Simulation summary

L10 NbIr, under uniaxial strain of +2% in the [001] direction / PET-OMAD-S (machine-learned potential) / average volume per atom 16 Å³ per atom; vs measured: unstrained NbIr (P4/mmm): volume 15.66 Å³/atom (diffraction)
C7H5BrSe2 (space group P2_1) / r²SCAN+D3(BJ) / D_calc 2.549 g/cc / average nearest-neighbour interatomic distance 1.326 Å / length of lattice vector a 4.013 Å / b lattice parameter 7.889 Å / unit-cell edge length c 13.46 Å / conventional unit cell angle β 90.54 deg
Ba2BiSb3Se8 (space group Cm) / MACE-MPA-0+D3(BJ) (machine-learned potential) / formation energy per atom -0.8 eV atom⁻¹
intermetallic AgCu8 (space group P-31m) / r²SCAN / length of lattice vector a 4.481 Å / unit-cell edge length c 6.296 Å / D_calc 9.346 g/cc / average nearest-neighbour interatomic distance 2.517 Å / minimum distance from Ag to any other atom 2.587 Å
beryllium sulfide (space group P4_2/mnm) / PET-OMAD-S+D3(BJ) (machine-learned potential) / formation energy per atom -1.1 eV atom⁻¹; vs measured: BeS (F-43m): formation enthalpy -233 kJ/mol (298 K, thermochemical tables)
Al2Ge2O7 (space group C2/c) / LDA / calculated band gap 3.6 eV
Nb2CN (space group P-3m1), biaxially strained by +1.5% in the (10-10) plane / rSCAN / density of states N(E) averaged over approximately E_F ± 0.4 eV 0.385 states/eV per atom
Ti2Br5Cl (space group Amm2) / HISS (remark: doubtful: a missing or small moment may come from starting with too little spin, or none) / calculated minimum direct band gap 1.865 eV
Zr4AsSe5 (space group C2/m), biaxially strained by +1.2% in the (001) plane / HSE / average volume per atom 24 Å³ per atom
intermetallic Zr2FeIn (space group P4/mmm) / PET-OMat-S (machine-learned potential) / compression modulus 104 GPa
intermetallic CoCuAl3 (space group I4mm), using the RuCuAl3 cell parameters / v2-sregTM / magnetization M 0.2 Bohr magnetons per atom
KLaSn2O6 (space group P4/mmm) / GGA-PBEsol / calculated band gap 1.5 eV